First-principles data

Within PET-OMat-S (machine-learned potential), BiCd₂SbO₆ (#148) (remark: without LO-TO splitting) is found to have a highest zone-center phonon of 617 cm⁻¹. Fe₂SrBaO₆ (#123) (spins up-up-down) was studied in SCAN+rVV10 (remark: doubtful), where its energy relative to the parallel start equals 29.09 meV per Fe atom. Within r2SCAN+D3(BJ), ScSiSe3 (R-3) is found to have an electron effective mass of 0.89 electron masses. CaMgPH (R-3m) (+1% biaxial strain in the (0001) plane) was studied in HSE06 hybrid DFT, where its electron effective mass equals 0.48 electron masses. Within PET-MAD-S 1.6 (machine-learned potential), ZrCu₂BeS₄ (#1) is found to have a volume of 17.6 Å³ per atom. Within SevenNet-0 (machine-learned potential), Ni₃Pt₄CoSi₄ (#6) (-3% biaxial strain in the (001) plane) is found to have a volume of 12.8 Å³ per atom. MoS2 (P-6m2) was studied in r2SCAN+D3(BJ), where its volume equals 19.5 Å³ per atom. When MoS2 (R3m) is measured, the volume is 17.73 Å³/atom (diffraction). Pb₂Mn₂Ba (#139) (on the lattice of BaMn2Sn2) was studied in PBEsol+SOC, where its magnetic moment equals 0.00 μB per atom. ZnSrF₄ (#88) (+1% biaxial strain in the (100) plane) was studied in DFT (PBEsol), where its median energy of the optical transitions equals 12.86 eV, its energy relative to the unstrained cell equals 0.302 meV/atom and its mean in-plane stress, positive in tension equals 0.717 GPa. InMn₂Ta (#123) (spins alternating (001) planes) was studied in r2SCAN meta-GGA, where its magnetic moment equals 0.15 μB per atom. InMnNb₆ (#200) was studied in DFT-LDA, where its density of states within about 0.2 eV of the Fermi level equals 0.699 states/eV per atom. Within EAM (force field), FePtPdCo (I-4m2) (remark: without LO-TO splitting) is found to have a highest zone-center phonon of 255 cm⁻¹.